RbTaCl6 (C2/m, no. 12) was studied in r²SCAN, where its volume equals 29.2 Å³ per atom.

Within PBEsol, CsHgScCl6 (P312, no. 149) is found to have a volume of 33.1 Å³ per atom.

Within r²SCAN, K6Fe2O5 (Cm) is found to have a volume of 19.8 Å³ per atom.

epsilon-Ag3Sn was studied in HSE06, where its volume equals 19.1 Å³ per atom. In the lab, it shows a volume of 18.49 Å³/atom (diffraction).

Within r2SCAN+D4, CsInZnSe2 (Cmme, no. 67) is found to have a volume of 33.3 Å³ per atom.

RhSn2 (I4/mcm, no. 140) (+1% biaxial strain in the (001) plane) was studied in MACE-MPA-0 (machine-learned potential), where its volume equals 20.4 Å³ per atom. Measurements on unstrained RhSn2 (I4/mcm) find a volume of 19.37 Å³/atom (diffraction).

Within rev-vdW-DF2, Bi2Te3 (P-3m1, no. 164) (+1% biaxial strain in the (0001) plane) is found to have a volume of 36.2 Å³ per atom. Experiment gives unstrained Bi2Te3 (R-3m) a volume of 33.87 Å³/atom (diffraction).

MgTa2Pt4Zn (R-3m, no. 166) was studied in r2SCAN+SOC, where its volume equals 16.0 Å³ per atom.

Within r²SCAN, Cs2PdZnBr6 (I4/mmm, no. 139) is found to have a volume of 32.9 Å³ per atom.

Within r2SCAN+SOC, Ta3Ti3In2 (I4mm) is found to have a volume of 18.4 Å³ per atom.

Within r²SCAN, antifluorite Mg2Ge (Fm-3m, no. 225) is found to have a volume of 21.4 Å³ per atom.

Cd6Rh2Pt (P-3m1, no. 164) was studied in MACE-MPA-0 (machine-learned potential), where its volume equals 18.4 Å³ per atom.

Within r2SCAN+D3(BJ), Al2InGaSe2S2 (Cm, no. 8) (Cm order with 0% unlike pairs) (remark: doubtful: it relaxed to a cell whose proportions differ from the given one's by over 8%) is found to have a volume of 24.4 Å³ per atom.

Within MACE-MPA-0+D3(BJ) (machine-learned potential), LaHI2 (R3m, no. 160) is found to have a volume of 29.4 Å³ per atom.

Within SevenNet-0 (machine-learned potential), CdNiC2O6 (R-3, no. 148) is found to have a volume of 10.6 Å³ per atom.

Co2Ag2Ni (I4mm, no. 107) was studied in EAM (force field), where its volume equals 13.7 Å³ per atom.